crystal & symmetry & method & bulk elastic modulus [GPa] & experimental value \\
\hline
Hg6 N8 Zr13 & P3̄m1, #164 & r²SCAN & 150 & - \\
P10 Y2 Zr7 & C2/m, #12 & r²SCAN & 111 & - \\
As4 Ir1 Ni3 Se4 & P1, #1 & r²SCAN & 104 & - \\
B-type holmium oxide & - & r²SCAN & 165 & Ho2O3 (Ia-3): bulk modulus = 134 GPa (293 K) \\
boron arsenide (BAs) & P4₂/mnm, #136 & r²SCAN & 129 & BAs (zinc blende, F-43m): bulk modulus = 148 GPa \\
Ru3 Y5 & P4/ncc, #130 & r²SCAN & 82 & - \\
Fr3SbTe3 & R3m & r2SCAN+D4 & 11 & - \\
B1 Pd3 & C2/m, #12 & r²SCAN & 160 & - \\
Ge1 O6 Ti2 & Pbcn, #60 & r²SCAN & 243 & - \\
CuPd(HCO3)(NO3)3 & P21 & r2SCAN+U+rVV10 & 16 & - \\
Li2PdGa & F-43m & r²SCAN & 75 & - \\
A15 tantalum & - & r²SCAN & 206 & Ta (bcc, Im-3m): bulk modulus = 192 GPa (single crystal, 300 K, adiabatic) \\
Al2 Cd3 F12 & Ia3̄d, #230 & r2SCAN+rVV10 & 79 & - \\
BaMg3Ga2Ge2O10ClF & P21 & r²SCAN & 89 & - \\
InGaO₃ II & - & GGA-PBEsol & 186 & - \\
Al1 Co6 W1 & Fm3̄m, #225 & r²SCAN & 199 & - \\
perovskite NdCuO₃ & Pnma, #62 & r²SCAN & 168 & - \\
As1 O4 Sb1 & P2₁/m, #11 & r²SCAN & 30 & - \\
Fe2CoGe & F-43m & r²SCAN & 180 & - \\
Al3 Ni1 O10 Si2 & Pca2₁, #29 & r²SCAN & 159 & - \\
Al2 C5 Cd2 Ti9 Tl2 & R3m, #160 & r2SCAN+rVV10 & 133 & - \\
KBaScMoO6 & P63mc & r²SCAN & 101 & - \\
Ni12In2AlTe2 & I4mm & r²SCAN & 143 & - \\
Hg1 In4 Mg1 Se8 & F4̄3m, #216 & r2SCAN+rVV10 & 62 & - \\
Hf9 N24 Ta7 & P2, #3 & r²SCAN & 249 & - \\
Ca1 Pb2 Pd1 & Cmcm, #63 & r²SCAN & 58 & - \\
Cs2 La2 O10 Ti3 & I4/mmm, #139 & r2SCAN+U+rVV10 & 87 & - \\
Na1 Nb1 O2 & P6₃/mmc, #194 & r²SCAN & 163 & - \\
Nd2 Ni1 O4 & Immm, #71 & r2SCAN+U & 148 & - \\
Cu3 Ir8 Li4 Sb4 Sc3 Sn6 Zr7 & Cm, #8 & r²SCAN & 139 & - \\
Co2 Mn1 O12 Sc6 & I4₁/amd, #141 & r2SCAN+U+rVV10 & 166 & - \\
As1 Cs2 In2 Sb2 & P2₁/c, #14 & GGA-PBEsol & 18 & - \\